1. Ca3Ag3PSb2 (space group P-6): PET-OMat-S (machine-learned potential) bulk modulus K 54 GPa
2. Mg₃H₄O₅ (space group P3̄m1), ε_[11̄00] = +2%, uniaxial: PBE0@PBE calculated minimum direct energy gap 6.669 eV
3. face-centered cubic palladium: DFT-LDA elastic tensor component C44 82.24 GPa, VRH Poisson's ratio 0.383, v_L (polycrystal) 4.942 km/s, transverse elastic wave velocity in the polycrystal 2.154 km/s, Debye characteristic temperature from elastic data 299.2 K; vs measured: C44 71.73 GPa (fcc, single crystal, 300 K, adiabatic), Poisson's ratio 0.375, longitudinal speed of sound 4.68 km/s (polycrystal), transverse speed of sound 2.005 km/s (cubic, 0 K), Debye temperature 275 K
4. EuNb₂O₆ (space group P4/mmm): SevenNet-0 (machine-learned potential) elastic tensor component C44 15.89 GPa, VRH Poisson's ratio 0.368
5. rhombohedral Ba₂BiTaO₆: GGA-PBEsol cell parameter a 6.084 Å, cell length c 14.62 Å, density 8.082 g/cc, nearest-neighbor distance averaged over all atoms 2.171 Å
6. TiSiGe (space group C2/m), under biaxial strain of -1.2% in the (001) plane: GGA-PBEsol cell volume per atom 14.6 Å3/atom
7. MgCoO₂ (space group Pmn2₁), under biaxial strain of +1% in the (010) plane: PET-OMat-S (machine-learned potential) strain energy 1.214 meV per atom, avg. in-plane stress (+ = tension) 1.557 GPa
8. ordered Cd₀.₅Zn₀.₅Te (space group P4̄m2), under biaxial strain of -2% in the (001) plane: GGA-PBE cell parameter a 4.419 Å, cell length c 6.592 Å, density 5.585 g/cc, nearest-neighbor distance averaged over all atoms 2.719 Å, shortest center-to-vertex distance in the Cd coordination polyhedron 2.837 Å, d_max from Cd to its first coordination shell 2.837 Å
9. ordered In₀.₂₅Ga₀.₇₅Te₀.₂₅Se₀.₇₅ (space group P3m1), under biaxial strain of -0.75% in the (0001) plane: r2SCAN+rVV10 cell volume per atom 26.9 Å3/atom
10. InGaAl2O6 (space group Cm), -3% biaxial strain in the (010) plane: GGA-PBEsol d_max from Ga to its first coordination shell 2.097 Å, relative change in the (010) interplanar spacing 2.084 %
11. wurtzite mercuric telluride, under biaxial strain of +1.2% in the (112̄0) plane: Stillinger-Weber (force field) (remark: without LO-TO splitting) highest Γ-point phonon frequency 169 cm^-1; vs measured: HgTe (zinc blende, F-43m): highest zone-centre phonon 116 cm⁻¹ (film, 1.5 K, resonant Raman scattering)
12. ordered Ba₀.₅Sr₀.₅TiO₃ (space group Fm3̄m), under biaxial strain of +1.5% in the (001) plane: GGA-PBEsol strain energy 5.711 meV per atom, avg. in-plane stress (+ = tension) 5.132 GPa
13. Ag₆InAuS₄ (space group R3̄): GGA-PBEsol cell parameter a 6.477 Å, cell length c 19.29 Å, density 7.729 g/cc, nearest-neighbor distance averaged over all atoms 2.548 Å
14. HfZrS4 (space group P-3m1), -2.4% uniaxial strain along [1-100]: GW (G0W0 from PBE) calculated VBM–CBM gap 1.42 eV
15. BaS₂ (barium disulfide) (space group C2/c), +4.5% shear deformation between [100] and [010]: r²SCAN (remark: doubtful) hole effective mass (harmonic mean over directions) 1.499 m0
16. HfMoO₅ (space group C2/m), ordered, space group Cm, 86% unlike pairs: PET-MAD-S 1.6 (machine-learned potential) modulus of rigidity (Hill average) 38.86 GPa, Hill Young's modulus E_H 104.3 GPa, ω_max(Γ) of the simulation cell 956.4 cm^-1, relative energy E_rel (reference: Pm ordering) -92.23 meV per atom
17. orthorhombic tridymite (SiO2) (space group C2221): GGA-PBE cell volume per atom 15.7 Å3/atom; vs measured: volume 15.08 Å³/atom (diffraction)
18. In2Ga3AlN6 (space group Cm): HSE06@PBE calculated minimum direct energy gap 2.044 eV
19. ordered CoGe₀.₂₅Si₀.₇₅ (space group P2₁): r²SCAN shortest center-to-vertex distance in the Co coordination polyhedron 2.261 Å, d_max from Co to its first coordination shell 2.419 Å
20. AgCrO2 (space group C2/m): optB88-vdW net magnetization 0.00 μ_B/atom
21. Co₂HfGa₂ (space group I4/mmm), cell parameters taken from Co₂HfSi₂: GGA-PBE density of states N(E) averaged over approximately E_F ± 0.2 eV 0.554 states/eV per atom
22. IrCrO4 (space group Cmmm): GGA-PBE (remark: not the ground state) density 8.282 g/cc, nearest-neighbor distance averaged over all atoms 1.931 Å, cell parameter a 6.350 Å, unit-cell parameter b 6.355 Å, cell length c 3.063 Å, ⟨d_NN⟩ (Ir site, 6-fold coordination) 1.982 Å
23. In₂TeP (space group Imma): DFT-LDA cell volume per atom 25.5 Å3/atom
24. PtS (platinum monosulfide) (space group P4₂/mmc), under biaxial strain of +1.5% in the (001) plane: r²SCAN (remark: without LO-TO splitting) highest Γ-point phonon frequency 471 cm^-1